| compound | space group | system | theory | remark | result | experiment |
|---|---|---|---|---|---|---|
| ZnHfN$_2$ | P3m1, No. 156 | - | HSE06 | - | K$_0$ 199 GPa | - |
| rhombohedral InGaAl5N7 | R3m, no. 160 | - | LDA | - | effective mass of electrons 0.34 m_e | - |
| KRbU$_2$O$_6$ | Fm$\bar{3}$m, No. 225 | +3% uniaxial strain along [111], other dimensions held | PBEsol | - | magnetic moment per atom 0.2 μB per atom | - |
| V$_3$Te$_2$Se$_4$ | Cm, No. 8 | +2% uniaxial strain along [010] | optB88-vdW | - | average DOS within approximately ±0.2 eV of the Fermi level 0.559 states/eV per atom | - |
| Ba2LuWO6 | Fm-3m | - | r2SCAN | - | average DOS within approximately ±0.2 eV of the Fermi level 0.308 states/eV per atom | - |
| AgCu2AsSe4 | I-42m | on the lattice of AgCu2SbSe4 | r2SCAN | - | c$_{33}$ 62.64 GPa; c$_{44}$ 28.10 GPa; Poisson's ratio ν$_H$ in the Hill approximation 0.305; aggregate compressional wave velocity V$_P$ 3.742 km s⁻¹; shear sound speed (polycrystalline) 1.983 km s⁻¹; Debye temperature from elastic constants 228.2 K | - |
| LiScPdNi | F$\bar{4}$3m, No. 216 | - | r²SCAN-L | - | volume 15 A^3/atom | - |
| La$_2$CrCu$_3$P$_4$ | P$\bar{4}$m2, No. 115 | - | r2SCAN | - | degree of spin polarisation around E$_F$ 8.04 %; maximum local spin moment 3.827 μ_B | - |
| SrPdF$_6$ | R$\bar{3}$m, No. 166 | - | GLLB-SC | doubtful | harmonic mean of the directional hole effective masses 3.844 m_e | - |
| Pb$_2$TiTaO$_6$ | P4/mmm, No. 123 | - | MACE-MPA-0 (machine-learned potential) | - | K$_0$ 158 GPa | - |
| Fe3Pd5 | Cmmm | spins alternating (100) planes | LDA | - | calculated E$_g$ 0.0 eV | - |
| BaCu$_3$O$_4$ | Cmmm, No. 65 | -2.25% uniaxial strain along [100], other dimensions held | PBEsol | doubtful | magnetic moment per atom 0.0 μB per atom | - |
| HfCu4Cd | F-43m | - | r²SCAN-L | - | formation enthalpy -0.1 eV atom⁻¹ | - |
| Ca$_4$Sn$_2$S$_3$O$_5$ | Pm, No. 6 | +1% biaxial strain in the (001) plane | LAK | - | calculated min. direct gap 1.491 eV | - |
| NiAg$_2$Mn$_2$O$_6$ | R3, No. 146 | - | r2SCAN | - | formation enthalpy -1.4 eV atom⁻¹ | - |
| MgAuBi | P6$_3$/mmc, No. 194 | - | PBEsol | without LO-TO splitting | highest phonon wavenumber at q = 0 (without LO–TO splitting) 263 1/cm | - |
| Hf$_2$TlC MAX phase | - | +3% uniaxial strain along [0001], other dimensions held | v2-sregTM | - | average DOS within approximately ±0.2 eV of the Fermi level 0.240 states/eV per atom | - |
| Na$_2$AgP | Cmcm, No. 63 | - | HSE06 | - | calculated E$_g$ 1.3 eV | - |
| WTiSi$_2$C$_4$ | P3m1, No. 156 | P3m1 order with 20% unlike pairs | LDA | - | calculated E$_g$ 0.0 eV | - |
| Pt$_3$Ni$_3$Mg$_2$ | Pmmm, No. 47 | - | PBEsol | - | softest optical mode frequency at q = 0 (negative if unstable) 81.48 1/cm | - |
| Ca$_4$AgTiN$_2$ | Amm2, No. 38 | on the lattice of Ca4AgSnN2 | LDA | - | magnetic moment per atom 0.4 μB per atom | - |
| BaNa$_6$P | R$\bar{3}$m, No. 166 | - | PBEsol | - | formation enthalpy 0.0 eV atom⁻¹ | - |
| MgFe$_2$Pd$_9$ | I4/mmm, No. 139 | I4/mmm order with 67% unlike pairs | EAM (force field) | - | volume 15 A^3/atom | - |
| high quartz (SiO$_2$) | - | +1.2% uniaxial strain along [0001] | HSE06 | - | volume 14 A^3/atom | unstrained SiO2 (P6222): volume = 13.23 Å³/atom (diffraction) |
| gamma-MoC | P-6m2 | - | PBEsol | - | c$_{13}$ 179.2 GPa; c$_{33}$ 894.0 GPa; c$_{44}$ 273.8 GPa; Poisson's ratio ν$_H$ in the Hill approximation 0.222; aggregate compressional wave velocity V$_P$ 8.990 km s⁻¹; shear sound speed (polycrystalline) 5.375 km s⁻¹ | MoC (hexagonal): Poisson's ratio = 0.204 |
| C$_5$H$_3$BrN$_2$O$_2$ | P1, No. 1 | at 4 GPa | rVV10 | - | effective mass of electrons 1.80 m_e | - |
| Y$_4$Ag$_2$ZnGa | R$\bar{3}$m, No. 166 | +3.38% shear strain between [1-100] and [11-20] | r2SCAN | - | average DOS within approximately ±0.2 eV of the Fermi level 0.642 states/eV per atom; energy difference ΔE with respect to the unstrained lattice 2.774 meV atom⁻¹; tangential stress 1.129 GPa | - |
| ordered Cd$_{0.125}$Zn$_{0.875}$Te | R3m, No. 160 | - | Stillinger-Weber (force field) | - | volume 29 A^3/atom | - |
| ordered AlI$_{0.5}$Br$_{0.5}$ | C2/m, No. 12 | on the lattice of Ga2IBr | r²SCAN-L | - | harmonic mean of the directional hole effective masses 0.335 m_e | - |
| Ta$_3$W$_3$Mo$_2$ | Immm, No. 71 | -2.4% uniaxial strain along [001] | HSE06 | - | volume 16 A^3/atom | - |
| SrI$_2$ | P6$_3$/mmc, No. 194 | - | SCAN | - | volume 39 A^3/atom | SrI2 (Pbca): volume = 41.45 Å³/atom (diffraction) |
| Ba$_2$MgSeO$_6$ | Fm$\bar{3}$m, No. 225 | - | LDA | - | Poisson's ratio ν$_H$ in the Hill approximation 0.246; aggregate compressional wave velocity V$_P$ 6.323 km s⁻¹; shear sound speed (polycrystalline) 3.672 km s⁻¹; Debye temperature from elastic constants 527.1 K | - |